DFT results

Compound	Space group	Case	Functional	Remark	Result	measured
lithium aluminum telluride	#122	-	r2SCAN	-	optical permittivity ε_opt 5.60	-
Br2Cr2SSe	#25	-	r2SCAN+rVV10	-	DOS effective mass of electrons m_de 2.70 mₑ; m*_e along the lightest axis 0.20 mₑ; maximum directional electron effective mass 23.71 mₑ; energy separation to the next conduction band at the CBM 0.19 eV; density of states effective mass of holes m_dh 1.26 mₑ; effective hole mass m_h* along the direction of smallest mass 0.24 mₑ	-
IrSn2	#225	-	r2SCAN	-	⟨σ_abs⟩/V over the 700–1350 nm band for a small sphere in H₂O 6.9 μm² per μm³; ⟨σ_abs⟩/V over the 400–700 nm band for a small sphere in H₂O 20.0 μm² per μm³	-
Al5C6N4Si5	#156	-	r2SCAN	-	magnetization M 0.00 μB per atom	-
F3SbSr2Te2	#129	-	rev-vdW-DF2	-	density 5.28 g/cc	-
SnTi	#191	-	r2SCAN	-	magnetization M 0.00 μB per atom	-
SSb2Se2	#166	-	HSE06	-	calculated E_g^dir 0.31 eV	SSb2Se2 (alloy, Pnma): band gap = 1.25 eV (nanostructure, optical absorption)
Cl3Cs	#62	-	r2SCAN+rVV10	-	density 3.04 g/cc; energy above the lowest-energy combination of other phases -21 meV per atom; cohesive energy of the solid 2.51 eV per atom	-
AuLiTe	#216	element: Te	r2SCAN+rVV10, harmonic	-	RMS displacement of Te along one axis at 298 K (r2SCAN+rVV10) 0.104 Å	-
Pd2Sb	#225	-	r2SCAN	-	magnetization M 0.00 μB per atom	-
AcF6Y	#200	-	r2SCAN	-	atomic volume 12.2 Å3/atom	-
Sb2TeTh2Y	#156	-	r2SCAN	-	formation energy from the elements -1.24 eV per atom	-
Pt2Ta	#71	-	PBEsol	-	lowest principal resistivity ρ_min at 300 K (phonon scattering only) 7.09 μΩ cm; electrical resistivity anisotropy ratio (max/min) 5.03; electrical resistivity of a square nanowire 8 nm wide at 300 K 11.8 μΩ cm	-
BaHgS4Sn	#40	-	r2SCAN+rVV10	-	density 4.97 g/cc; energy above the lowest-energy combination of other phases 4 meV per atom; cohesive energy of the solid 3.72 eV per atom	BaHgS4Sn (phase not stated): density = 4.96 g/cm³ (orthorhombic, experimental density)
LiSrGe2	Pnma	-	r2SCAN+rVV10	-	max. plasma freq. 3.74 eV; maximum-to-median ratio of the three principal plasma frequencies 1.9	-
RuZr3	#123	-	PBEsol with the coupling to phonons	-	Sommerfeld coefficient 12.30 mJ/(mol K²)	-
Cs2PoS2	#71	-	r2SCAN, of the electrons alone, at long wavelengths	-	optical refractive index 2.376; birefringence 0.941	-
Ga2Ni	#225	-	PBE	-	atomic volume 15.5 Å3/atom	-
GeTh2	#140	-	r2SCAN	-	calculated VBM–CBM gap 0.00 eV	-
BPd2	#164	-	r2SCAN	-	density 9.68 g/cc; energy above the lowest-energy combination of other phases 99 meV per atom; cohesive energy of the solid 4.98 eV per atom; electronic DOS g(E_F) 0.30 per eV per atom	BPd2 (orthorhombic, Pnnm): density = 9.93 g/cm³ (theoretical density)
RbS4Y3	#166	-	r2SCAN	-	minimum over directions of the r2SCAN phonon-limited resistivity ρ at 300 K 56.28 μΩ cm; r2SCAN electrical resistivity anisotropy ratio (max/min) 9.02; Ziman resistivity ρ_e-ph at T = 77 K (r²SCAN) 14.35 μΩ cm; r2SCAN phonon-limited TCR at 300 K 0.36 % per K; Drude transport lifetime τ_tr at T = 300 K 5.4 fs; plasma energy ħω_p (r2SCAN) 3.36 eV	-
YGa	Cmcm	-	PBE	-	density 5.46 g/cc; energy above the lowest-energy combination of other phases -49 meV per atom; cohesive energy of the solid 4.08 eV per atom; electronic DOS g(E_F) 0.94 per eV per atom	-
In4MgNa2	#166	-	r2SCAN	-	atomic volume 25.7 Å3/atom	-
ThBeC	Cmcm	-	r2SCAN+rVV10	-	atomic volume 16.6 Å3/atom	-
GeH2NaO	#166	-	r2SCAN+rVV10	or more	highest hole effective mass in any crystal direction 50 mₑ	-
C4HfNb4Sn	#166	-	PET-OMAD, Reuss's bound at 300 K (on a structure that the potential relaxed and DFT didn't)	-	Reuss bulk modulus at 300 K from a machine-learning interatomic potential 196 GPa	-
In2MoS2	#156	-	r2SCAN+rVV10	-	net transport spin polarization along the majority-spin direction 0.0 %; square root of the Fermi-surface average of v_F² 11.36 10⁵ m/s; lowest Drude plasma frequency in any crystal direction 0.32 eV; ρ × λ 22.2 10⁻¹⁶ Ω m²; resistivity × electron MFP, best axis 14.9 10⁻¹⁶ Ω m²; largest plasma energy ħω_p along any direction 6.47 eV	-
(HF)3(NF3)	P1	-	the Bethe-Salpeter equation for an X-ray absorption spectrum (on r2SCAN's bands)	-	BSE absorption cross-section at the first N K-edge peak 24.202 Mb	-
B2CdO6Ti	#148	-	r2SCAN+rVV10	-	density 4.62 g/cc; energy above the lowest-energy combination of other phases -3 meV per atom; cohesive energy of the solid 6.23 eV per atom	-
BaCuTe2	#129	-	r2SCAN+rVV10	-	calculated VBM–CBM gap 0.00 eV	-
KAcThTe4S2	I4mm	-	r2SCAN+rVV10	-	atomic volume 30.8 Å3/atom	-
AgS2Y	#113	-	r2SCAN+rVV10	-	formation energy from the elements -1.57 eV per atom	-